InAl3P4 (space group Cm, #8) was studied in PET-OMAD-S (machine-learned potential) (remark: without LO-TO splitting), where its top zone-centre optical mode equals 435 cm⁻¹. YVCu2Te4 (space group P2/m, #10) was studied in PET-OMat-S (machine-learned potential) (remark: without LO-TO splitting), where its top zone-centre optical mode equals 189 cm⁻¹. SnGe3 (space group R3m, #160) was studied in r²SCAN (remark: without LO-TO splitting), where its top zone-centre optical mode equals 278 cm⁻¹. Within HSE, ZnPbBi2 (space group I-42d, #122) (remark: without LO-TO splitting) is found to have a top zone-centre optical mode of 164 cm⁻¹. Within GGA-PBEsol, SrTiN2 (space group R-3m, #166) (remark: without LO-TO splitting) is found to have a top zone-centre optical mode of 619 cm⁻¹. IrPt4 (space group I4/m, #87) ([110] axis strained uniaxially by +2%) was studied in HSE (remark: without LO-TO splitting), where its top zone-centre optical mode equals 181 cm⁻¹. CuRh2Zn (space group I-4m2, #119) was studied in GGA-PBEsol (remark: without LO-TO splitting), where its top zone-centre optical mode equals 238 cm⁻¹. γ-TeO2 (space group P212121) was studied in N12 (remark: without LO-TO splitting), where its top zone-centre optical mode equals 805 cm⁻¹. When TeO2 (P43212) is measured, the highest zone-centre phonon is 786 cm⁻¹ (single crystal, 85 K, Raman scattering). Within r²SCAN, CaMo2O4 (space group I4_1/amd, #141) ([100] axis strained uniaxially by +3.6%) (remark: without LO-TO splitting) is found to have a top zone-centre optical mode of 588 cm⁻¹. Within HISS, AgInTe2 (space group I-42d) (at 1.5 GPa) (remark: without LO-TO splitting) is found to have a top zone-centre optical mode of 181 cm⁻¹. In the lab, AgInTe2 (I-42d) at ambient pressure shows a highest zone-centre phonon of 168 cm⁻¹ (far-infrared reflectivity). Within MACE-MPA-0 (machine-learned potential), MnFe2Co3 (space group P4/mmm) (+1.2% biaxial strain in the (110) plane) (remark: without LO-TO splitting) is found to have a top zone-centre optical mode of 254 cm⁻¹. SrRhGa (space group P4/nmm, #129) (biaxial ε∥ = +0.75%, (001) plane) was studied in GGA-PBEsol (remark: without LO-TO splitting), where its top zone-centre optical mode equals 228 cm⁻¹.